PBEsol predicts that the (110) surface plane of rock salt BaO (7.8 Å thin film) (remark: doubtful) has an average nearest-neighbor distance of 2.495 Å. PBEsol gives a neutral Al vacancy (site 2 of 3) in In3Al3P5As (space group P3m1) (36-atom cell) (remark: doubtful: the moment doesn't fit the electron count, so bands are partly filled on this k-mesh) a total spin moment ms of the cell of 1.382 Bohr magnetons and a maximum site-projected spin moment of 0.179 Bohr magnetons. PBEsol predicts that the (110) surface of FePtNi2 (space group Imma) (8.5 Å film) has a DOS within ~0.2 eV of EF of 0.859 states/eV per atom, an electron spin polarization in an energy window around EF of -60.24 % and a maximum site-projected spin moment of 3.015 Bohr magnetons. r2SCAN gives neutral Sn on the Ga site in tetragonal ordered MnGa0.5Al0.5Sn (space group P4mm, #99) (calculated in a cell of 24 atoms) a DOS within ~0.4 eV of EF of 0.452 states/eV per atom, an electron spin polarization in an energy window around EF of -30.89 % and a maximum site-projected spin moment of 3.438 Bohr magnetons. BLYP predicts that the (100) surface plane of monoclinic CoGe (space group C2/m, #12) (17.4 Å thin film) has a work function of 4.20 eV. HSE06@PBE predicts that a two-dimensional structure of 2H-WTe2 (1 ML) has an EA of 3.18 eV. LDA predicts that the (10-10) surface plane of trigonal CoNi2Si6 (space group P-3m1, #164) (13.1 Å thin film) (remark: doubtful: it includes the strain energy of another functional's geometry) has a surface energy of 1.95 J/m^2. MACE-MPA-0+D3(BJ) (machine-learned potential) gives cubic CaSn3Se4 (space group Pm-3m, #221) a Voigt–Reuss–Hill shear modulus of 20.45 GPa, a Young's modulus (Voigt–Reuss–Hill average) of 54.46 GPa, a single-crystal elastic constant C11 of 120.1 GPa, a single-crystal elastic constant C12 of 20.91 GPa and a single-crystal elastic constant C44 of 10.19 GPa. Experiment gives PtSe2 (P-3m1) a plasma energy of 1.09 eV (in the basal plane, at 10 K, from infrared reflectivity, on a single crystal). PBE+D3(BJ) predicts that monoclinic PtSe2 (space group C2/m, #12) has a DOS within ~0.4 eV of EF of 0.257 states/eV per atom, a free-carrier plasma energy averaged over all directions of 2.888 eV and a bulk resistivity × MFP, directional mean of 28.57 10⁻¹⁶ Ω m². PBE gives N substituting for O (site 1 of 3) in ScLuAl2O6 (space group P-3m1) (1 in 18) a total spin moment ms of the cell of 1 Bohr magnetons and a maximum site-projected spin moment of 0.420 Bohr magnetons. PBE+D3(BJ) gives the neutral Mo vacancy in 2H-MoS2 (space group P63/mmc, #194) (calculated in a cell of 24 atoms) an average outward displacement of the defect's nearest neighbors of -0.017 Å and a maximum change in position of a host atom of 0.028 Å. PBEsol gives N substituting for C (site 2 of 2) in 4H-SiC (site fraction 1/16) an a-axis length of 3.073 Å, a cell parameter along the c axis of 10.05 Å, a doped-site bond distance d_avg, averaged over the 4 nearest neighbours of 1.917 Å and a volume change per atom of -0.526 %.